[RPBE] rhombohedral AlInCdO4 (11-20) surface (space group R3m), 8.4 Å slab: computed smallest valence-to-conduction band gap at the same k-point = 1.248 eV
[HSE06@PBE] tetragonal AlIn2P3 (100) surface (space group I-4m2), 4.1 Å slab: computed smallest valence-to-conduction band gap at the same k-point = 2.691 eV
[GGA-PBEsol] Cu2S (cuprous sulfide), (001)-oriented film, approximately 8 Å thick: computed smallest valence-to-conduction band gap at the same k-point = 1.310 eV
[PBE+D3(BJ)] InAlPAs (space group R3m), (11-20) surface, 8.1 Å film: computed smallest valence-to-conduction band gap at the same k-point = 1.644 eV
[HSE06@PBE] hexagonal gallium(II) sulfide, atomically thin sheet, 1-layer slab: computed smallest valence-to-conduction band gap at the same k-point = 3.600 eV; vs measured: bulk GaS (P63/mmc): smallest direct gap 2.79 eV (powder, diffuse reflectance)
[HSE06@PBE] AlN (aluminum nitride), (11-20)-oriented film, around 11 angstroms thick, outermost aluminum swapped out for indium: computed smallest valence-to-conduction band gap at the same k-point = 2.341 eV
[PBE0@PBE] wurtzite gallium(III) arsenide (10-10) surface (space group P63mc), 13.9 Å slab: computed smallest valence-to-conduction band gap at the same k-point = 2.120 eV; vs measured: bulk GaAs (zincblende, F-43m): band gap 1.43 eV
[GGA-PBEsol] monoclinic ordered In0.75Al0.25P0.5As0.5 (010) surface (space group Cm), 8.3 Å slab: computed smallest valence-to-conduction band gap at the same k-point = 1.299 eV
[PBE+D3(BJ)] orthorhombic Rb2S3 (rubidium trisulfide) (space group Cmc21), (100) face, 11.0 Å slab: computed smallest valence-to-conduction band gap at the same k-point = 1.472 eV
[HSE03] orthorhombic Ga3PAs2 (100) surface (space group Imm2), 3.9 Å slab: computed smallest valence-to-conduction band gap at the same k-point = 2.328 eV
[HSE06@PBE] ilmenite-type lithium tantalate (space group R-3): computed smallest valence-to-conduction band gap at the same k-point = 6.338 eV; vs measured: LiTaO3 (R3c): smallest direct gap 4.9 eV (298 K)
[HSE06@PBE] orthorhombic ordered Ge0.5Si0.5O2 (110) surface (space group C2221), 5.1 Å slab: computed smallest valence-to-conduction band gap at the same k-point = 6.035 eV
[GGA-PBEsol] MgZn4S4Se (space group R3m), (11-20) surface, 3.9 Å film: computed smallest valence-to-conduction band gap at the same k-point = 2.667 eV
[HSE] rock-salt cadmium sulphide (110) surface, 9.5 Å slab: computed smallest valence-to-conduction band gap at the same k-point = 0.585 eV; vs measured: bulk CdS (P63mc): band gap 2.42 eV
[HSE06@PBE] trigonal SnO2 (stannic oxide) (space group P3221): computed smallest valence-to-conduction band gap at the same k-point = 3.419 eV; vs measured: SnO2 (P42/mnm): band gap 3.6 eV (300 K, optical)
[PBE0@PBE] Sb2Se2Te (space group R3m), sheet, 2 layers: computed smallest valence-to-conduction band gap at the same k-point = 1.112 eV
[HSE06@PBE] orthorhombic CsI3 (cesium triiodide) (space group Pnma), (001) face, 5.0 Å slab: computed smallest valence-to-conduction band gap at the same k-point = 3.023 eV; vs measured: bulk CsI3 (Pnma): band gap 1.79 eV (single crystal)
[GGA-PBEsol] CdZnSSe (space group R3m), (11-20) surface, 12.0 Å film: computed smallest valence-to-conduction band gap at the same k-point = 1.433 eV; vs measured: Cd0.5Zn0.5S0.5Se0.5 (wurtzite, P63mc): band gap 2.43 eV (film, 300 K, optical transmission)
[DFT-LDA] rhombohedral BAlAsBi (11-20) surface (space group R3m), 3.9 Å slab: computed smallest valence-to-conduction band gap at the same k-point = 1.347 eV
[GGA-PBE] SnSe2 (space group Fd-3m), (001) surface, 5.5 Å film: computed smallest valence-to-conduction band gap at the same k-point = 0.786 eV; vs measured: bulk SnSe2 (CdI2 type, P-3m1): smallest direct gap 1.62 eV (single crystal, 300 K, forbidden direct transitions, optical absorption edge)
[HSE06@PBE] 2H-silicon carbide (space group P63mc): computed smallest valence-to-conduction band gap at the same k-point = 5.080 eV; vs measured: SiC (cubic, F-43m): smallest direct gap 6.0 eV (300 K)
[WC] rhombohedral ordered AlP0.2As0.8 (11-20) surface (space group R3m), 4.0 Å slab: computed smallest valence-to-conduction band gap at the same k-point = 2.115 eV
[PBE+D3(BJ)] monoclinic ordered In0.75Ga0.25Se (space group Pm): computed smallest valence-to-conduction band gap at the same k-point = 0.299 eV
[DFT-LDA] rhombohedral Zn3BeS3Se (11-20) surface (space group R3m), 9.4 Å slab: computed smallest valence-to-conduction band gap at the same k-point = 2.703 eV